First-principles data

Within PBEsol, quasi-harmonic to first order, PaGe$_3$ (Pm$\bar{3}$m) is found to have an average linear thermal expansion coefficient at room temperature (PBEsol) of 11.3 ×10⁻⁶ K⁻¹, an average linear thermal expansion coefficient from 300 to 1000 K calculated with PBEsol of 11.8 ×10⁻⁶ K⁻¹, a thermodynamic Gruneisen parameter γ$_{th}$ from PBEsol at room temperature of 1.81 and a thermal pressure coefficient αK_T at room temperature (PBEsol) of 3.92 MPa/K.
Within r2SCAN, CaCdO2 (P4/mmm) is found to have a ρ of 5.73 g/cm3, a decomposition energy (negative if stable) of -4 meV/atom and an atomization energy per atom of 4.46 eV/atom.
SrMgZn (Pnma) was studied in PBE, where its compression modulus equals 28 GPa.
mixed-valence perovskite CsAuBr₃ was studied in an optimally tuned hybrid with spin-orbit coupling, where its theoretical band gap E$_g$ equals 1.68 eV. Experiment gives it a band gap of 1.6 eV (optical measurement).
Within r2SCAN, Zr$_3$TiOs$_3$Si$_2$ (P$\bar{6}$2m) is found to have a formation energy per atom of -0.77 eV/atom.
Within r2SCAN+rVV10, BaFeGaSe$_4$ (P1) is found to have a magnetic moment of 0.00 μB per atom.
ZnIn9 (C2/m) (no spin) was studied in r2SCAN, where its formation energy per atom equals 0.04 eV/atom.
BiCuSeBr$_2$ (Pnma) was studied in an optimally tuned hybrid (PBE-based), where its tuned short-range Fock exchange fraction α equals 29.6 % and its ⟨r²⟩ − ⟨r⟩² of the Wannier function used for tuning equals 0.70 Å².
Within r2SCAN, TmMg$_2$Ir$_4$B (P2/m) is found to have an average volume per atom of 14.5 Å3/atom.
Ti3B2N2 (R-3m) was studied in PBE, where its modulus of elasticity in shear equals 212.5 GPa and its E equals 503 GPa.
Ca3RhO6 (R-3c) was studied in r2SCAN, where its magnetic moment equals 0.00 μB per atom.
Within r2SCAN, Rb$_2$K$_2$OsO$_4$ (C2/m) is found to have a ρ of 4.63 g/cm3 and an atomization energy per atom of 3.96 eV/atom.
PbNiO$_3$ (R3c) was studied in r2SCAN+rVV10, where its maximum local moment m$_{max}$ equals 1.56 μB, its saturation magnetization equals 0.00 T, its magnitude of the spin polarization at the Fermi level equals 0.0 % and its energy of the lowest non-ferromagnetic order relative to the ferromagnetic state equals -86 meV per magnetic atom.
Tl$_2$NiCoCl$_6$ (Pmma) was studied in r2SCAN+U, where its theoretical minimum direct band gap equals 2.61 eV.
Within r2SCAN, CsAuS2 (P2/c) is found to have a magnetic moment of 0.00 μB per atom.
Within PBE, ZnMnFeF$_6$ (C2/m) is found to have an average volume per atom of 12.7 Å3/atom.
Within r2SCAN, SrCaTiO$_4$ (Cmcm) is found to have an average volume per atom of 15.2 Å3/atom.
Ge$_2$SeS (Pm) was studied in r2SCAN+D4, where its magnetic moment equals 0.00 μB per atom.
Within r2SCAN+U, LiMgTiOsO6 (R3) is found to have a maximum local moment m$_{max}$ of 1.27 μB, a saturation magnetization of 0.00 T and an energy of the lowest non-ferromagnetic order relative to the ferromagnetic state of -63 meV per magnetic atom.
NaTi2S4 (R-3m) was studied in r2SCAN, where its average volume per atom equals 19.1 Å3/atom.
KFeZnP2 (Cccm) was studied in r2SCAN, where its average volume per atom equals 20.7 Å3/atom.
Within r2SCAN+rVV10, Cs2PtBi2 (Cmcm) (remark: the magnetic order is undecided) is found to have a maximum local moment m$_{max}$ of 0.16 μB, a saturation magnetization of 0.00 T, a magnitude of the spin polarization at the Fermi level of 0.0 % and an energy of the lowest non-ferromagnetic order relative to the ferromagnetic state of -2 meV per magnetic atom.
Within PBE, Li9Mg3Ge4 (Pmm2) is found to have a decomposition energy (negative if stable) of 23 meV/atom.
Ba$_3$Al$_2$Sn$_2$ (Immm) was studied in the RPA on formation and cohesion (on PBEsol's orbitals), where its cohesive energy E$_{coh}$ from ACFDT-RPA equals 3.18 eV/atom.